Simulation summary

[PBE] ordered Si1.5Ge0.5C (100) surface in I-4m2, thickness t = 8.2 Å: specific surface energy = 1.14 J/m2
[HSE06@PBE] β-Ga2O3 (100) surface, thickness t = 11.8 Å: calculated band gap E_g = 4.18 eV; vs observed: bulk Ga2O3 (β, C2/m): optical gap = 4.7 eV (single crystal, (100) face, UV transmission)
[PBE+D3(BJ)] ZrSe3 in P21/m: N(E) within ~0.4 eV of E_F = 0.145 states/eV per atom
[PBE0@PBE] InGaS3 in R3c, (11-20) surface, 12.7 Å film: valence band maximum below the vacuum level = 7.68 eV
[SCAN] ordered In0.8Ga0.2As (100) surface in Imm2, thickness t = 4.3 Å: calculated smallest direct gap = 1.782 eV; vs observed: In0.8Ga0.2As (alloy, zinc blende, F-43m): band gap = 0.52 eV (film, 300 K, photoluminescence)
[PBEsol] beta-P4Ru in P-1, neutral Ru-on-P antisite (site 1 of 6), supercell of 30 atoms: total spin moment per cell = 1 Bohr magnetons, maximum spin magnetic moment on a single atom = 0.379 Bohr magnetons
[HSE06] CdClS2Sb (001) surface in Pnma, thickness t = 12.8 Å: calculated band gap E_g = 1.64 eV
[optB88-vdW] NbSe2Te2W in P3m1: N(E) within ~0.4 eV of E_F = 0.462 states/eV per atom